First-principles data

At the r2SCAN level, triclinic manganese chromium oxide MnCrO3 [P-1] shows a volume of 9.9 Å^3/atom.
According to r2SCAN, W9Os2C7 [R-3m] has a volume of 11.4 Å^3/atom.
According to r2SCAN, tetragonal calcium iron palladium oxide CaFe2PdO5 [P4/mbm] has a volume of 11.4 Å^3/atom.
According to r2SCAN+rVV10, orthorhombic rubidium manganese bromide Rb3MnBr5 [Cmcm] has a volume of 32.6 Å^3/atom.
At the r2SCAN level, rhombohedral gadolinium scandium oxide Gd3ScO6 [R-3] shows a volume of 14.7 Å^3/atom.
According to r2SCAN+rVV10, K3ZnH5 [I4/mcm] has a volume of 16.8 Å^3/atom. In experiments on K3ZnH5 (I4/mcm), the volume is 17.83 Å³/atom (diffraction).
At the PBE level, triclinic Hf6O9N2 [P1] shows a volume of 12.5 Å^3/atom.
At the r2SCAN level, monoclinic lithium manganese hydride Li3MnH5 [Cm] shows a volume of 9.3 Å^3/atom.
At the r2SCAN level, Cs2BeHfO4 [I-4] shows a volume of 17.9 Å^3/atom.
According to r2SCAN, cubic Mn4SbTe3 [P-43m] has a volume of 31.1 Å^3/atom.
At the r2SCAN+rVV10 level, triclinic cesium thallium chloride Cs3Tl2Cl5 [P-1] shows a volume of 31.8 Å^3/atom.
According to r2SCAN, HfV2H5 [R3] has a volume of 7.4 Å^3/atom.
At the r2SCAN level, orthorhombic zirconium cobalt nickel boride ZrCo2NiB2 [Cmmm] shows a volume of 10.2 Å^3/atom.
At the PBE level, tetragonal TaO(AsO4) [P4/n] shows a volume of 13.0 Å^3/atom.
At the r2SCAN+rVV10 level, orthorhombic potassium copper niobium selenide K2CuNbSe4 [Fddd] shows a volume of 28.4 Å^3/atom.
At the r2SCAN level, hexagonal cesium potassium oxide Cs3KO [P6_3/mmc] shows a volume of 68.0 Å^3/atom.
According to PBEsol, tetragonal cesium iridium phosphide CsIr2P2 [I4/mmm] has a volume of 21.8 Å^3/atom.
According to r2SCAN+D4, B2H2S3 [P-1] has a volume of 15.6 Å^3/atom.
According to r2SCAN+rVV10, triclinic RbSb2Se4 [P-1] has a volume of 29.9 Å^3/atom.
At the r2SCAN level, NaFe5O8 [R3m] shows a volume of 10.8 Å^3/atom.
According to r2SCAN+rVV10, tetragonal Ba2InO3Br [P4/nmm] has a volume of 19.9 Å^3/atom.
At the r2SCAN+D4 level, triclinic Ra2P2PoS5 [P1] shows a volume of 29.2 Å^3/atom.
At the HSE06 level, trigonal cesium actinium molybdenum oxide CsAcMo2O8 [P-3m1] shows a volume of 24.3 Å^3/atom.
According to r2SCAN+rVV10, rhombohedral cesium potassium tin iodide CsKSnI6 [R3] has a volume of 42.7 Å^3/atom.